When hexagonal Co₄GePt (space group P6̄m2) is calculated with MACE-MPA-0 (machine-learned potential), the G_Hill is 50.04 GPa, the aggregate Young's modulus Y (VRH) is 139.0 GPa, the C11 is 317.3 GPa, the C12 is 210.6 GPa, the C13 is 115.7 GPa and the C33 is 367.5 GPa.
When W3Co2Ni (space group P-3m1) is calculated with EAM (force field), the compression modulus is 189 GPa.
When orthorhombic B₇InN₈ (space group Imm2) is calculated with vdW-DF, the direction-averaged hole mass m_h (harmonic mean) is 0.841 mₑ.
When rhombohedral C₇Si₆Sn (space group R3m) (+3% biaxial strain in the (0001) plane) is calculated with GFN1-xTB (tight binding), the conduction-band effective mass is 0.67 mₑ.
We ran optB88-vdW on a sheet of indium monosulfide (InS) and found that its IP is 6.55 eV.
We ran PBE on BaMn2Zn3 (space group Cmcm) and found that its volume is 20.6 A^3/atom.
When trigonal AlBGaN₃ (space group P3m1) is calculated with B3LYP, the theoretical energy band gap is 4.76 eV.
When antiperovskite Li3OBr (space group Pm-3m) is calculated with WC, the theoretical energy band gap is 4.33 eV.
We ran PBEsol on orthorhombic Co₂PtSi₆ (space group Immm) (-2.25% biaxial strain in the (100) plane, other dimensions held) and found that its average nearest-neighbor distance ⟨d_NN⟩ is 2.283 Å, its shortest Si nearest-neighbour distance is 2.257 Å and its longest Si–neighbour distance in the first coordination sphere is 2.928 Å.
When CdZnO2 (space group Cm) is calculated with PET-MAD-S 1.6+D3(BJ) (machine-learned potential), the volume is 13.7 A^3/atom.
When orthorhombic Co₄HfSi₄Zr (space group Cmmm) is calculated with PBE, the DOS within ~0.2 eV of E_F is 0.496 states/eV per atom.
We ran HSE06@PBE on rhombohedral HgMgSe₂ (space group R3m) and found that its theoretical E_g^dir is 0.959 eV.
We ran rev-vdW-DF2 on monoclinic Pt₃Se₈Ti (space group C2/m) (+1.2% biaxial strain in the (100) plane) and found that its volume is 21.4 A^3/atom.
When orthorhombic Hf₂W (space group Cmmm) (+1.2% uniaxial strain along [010]) is calculated with PET-MAD-S 1.6 (machine-learned potential), the volume is 19.8 A^3/atom.
When Cs2PtAuF6 (space group Fm-3m) is calculated with BLYP (remark: doubtful: it includes the strain energy of another functional's geometry), the formation energy is -1.83 eV atom⁻¹.
When rhombohedral C₂HfW (space group R3̄m) is calculated with PBEsol, the volume is 11.1 A^3/atom.
When orthorhombic germanium difluoride (GeF₂) (space group Pnma) (+3% uniaxial strain along [010]) is calculated with rev-vdW-DF2, the volume is 16.2 A^3/atom. When unstrained GeF2 (P212121) is measured, the volume is 16.73 Å³/atom (diffraction).
We ran PBEsol on rhombohedral GaIn₃P₄ (space group R3m) (-0.8% biaxial strain in the (0001) plane) and found that its volume is 23.8 A^3/atom.
We ran r²SCAN on tetragonal C₂N₂Nb₃Ta (space group I4/mmm) (-1.5% biaxial strain in the (001) plane) and found that its out-of-plane strain normal to (001) is 0.609 %.
When orthorhombic BiGaSn₂Y₂ (space group Amm2) is calculated with PBE, the volume is 26.8 A^3/atom.
When rhombohedral zirconium monobromide (ZrBr) (space group R3̄m) is calculated with PBE+D3(BJ), the theoretical energy band gap is 0.00 eV.
When Mg3AsBi (space group Cmme) (at 4 GPa) is calculated with PBE, the longest Bi–neighbour distance in the first coordination sphere is 3.281 Å and the dilatation ΔV/V is -10.49 %.
When a sheet of GeSb₂Se₄ is calculated with HSE06 (remark: doubtful), the CBM depth below vacuum is 4.56 eV.
When orthorhombic AgCs₂S₄Ta (space group Fddd) (+2% uniaxial strain along [001]) is calculated with PBEsol, the total energy per atom referenced to zero strain is 0.565 meV per atom and the uniaxial tensile stress (negative in compression) is 0.350 GPa.
When rhombohedral Al₇Au₃La (space group R3̄c) is calculated with PBE, the volume is 18.8 A^3/atom.
We ran PBE on titanium dioxide(B) (space group C2/m) (at 2 GPa) and found that its lowest zone-centre optic mode frequency (negative when imaginary) is 118.2 cm^-1.
We ran PBEsol on tetragonal BiHf₂KO₆ (space group P4/mmm) and found that its volume is 13.8 A^3/atom.
When CsCl-type NiTi is calculated with WC, the DOS within ~0.2 eV of E_F is 1.367 states/eV per atom and the average electron speed at the Fermi level is 3.470 10⁵ m/s.
When rhombohedral C₂N₂Nb₃Ti (space group R3m) is calculated with PBEsol, the lattice constant a is 3.098 Å, the c is 30.38 Å, the ρ is 7.471 g/cc, the average nearest-neighbor distance ⟨d_NN⟩ is 2.168 Å, the shortest N nearest-neighbour distance is 2.197 Å and the longest N–neighbour distance in the first coordination sphere is 2.245 Å.
We ran PW91 on a sheet of zirconium nitride bromide (ZrNBr) and found that its IP is 6.29 eV.
When tetragonal S₄SnZr (space group P4̄m2) is calculated with SCAN (remark: doubtful: it includes the strain energy of another functional's geometry), the formation energy is -0.89 eV atom⁻¹.
We ran PW91 on orthorhombic GeSn (space group Fmmm) (+1.5% shear strain between [010] and [100]) and found that its theoretical energy band gap is 0.00 eV.